At the r²SCAN level, Pd2Co3Fe2 in C2/m, #12 shows a net magnetization of 1.71 μB per atom.
At the r²SCAN level, the (100) face of Ga2PdIrLa in P4/nmm, #129 (6.4 Å thick layer) shows an E_surf of 1.21 J/m2.
According to HISS, the (010) surface of BeZnS2 in Cm (3.6 Å film) has an E_vac − E_VBM of 7.54 eV.
At the MGGAC level, Pd4ScLa2Sb3 in P-4m2, #115 shows a D(E) averaged from about 0.4 eV below to about 0.4 eV above EF of 0.492 states/eV per atom.
According to r²SCAN, ZnZr3O in Cmcm, #63 has a D(E) averaged from about 0.4 eV below to about 0.4 eV above EF of 0.630 states/eV per atom, a shear modulus (VRH average) of 82.76 GPa, a Young's modulus E in the Hill approximation of 208.2 GPa, an isotropic Poisson ratio (VRH) of 0.258, a polycrystalline longitudinal elastic wave velocity vl of 6.034 km/s and a polycrystalline transverse sound velocity of 3.447 km/s.
According to LDA, neutral Si_Ge in GeSi7 in Pmn2_1, #31 (supercell size: 32 atoms, chemical potential limit: Si-rich) (remark: doubtful: it includes the strain energy of another functional's geometry) has a formation energy E_f of 0.08 eV.
Measurements on bulk Sb2O3 (Pccn) find a band gap of 3.32 eV (powder, UV-Vis diffuse reflectance). According to r²SCAN, the (001) face of orthorhombic Sb2O3 in Pccn, #56 (5.4 Å thick layer) has a calculated energy gap of 0.82 eV.
According to HSE06, the (110) face of AlLiRb2H6 in Fm-3m, #225 (8.4 Å thick layer) has a calculated direct band gap of 2.963 eV.
At the PET-OMat-S (machine-learned potential) level, IrCo5V2Ti4 in Cm, #8 shows a polycrystalline transverse sound velocity of 2.664 km/s and an elastic-constant Debye temperature TD of 376.6 K.
According to HSE06, the (100) face of Co2Ge in Pnma, #62 (9.9 Å thick layer) has an E_vac − EF of 4.51 eV.
At the HSE12s level, the (100) face of wurtzite-derived orthorhombic SnZnN2 in Pna2_1, #33 (8.8 Å thick layer) shows a calculated direct band gap of 0.948 eV.
At the SG4 level, Zn2Au3AgPd4 in Amm2, #38 shows a formation energy of -0.31 eV per atom.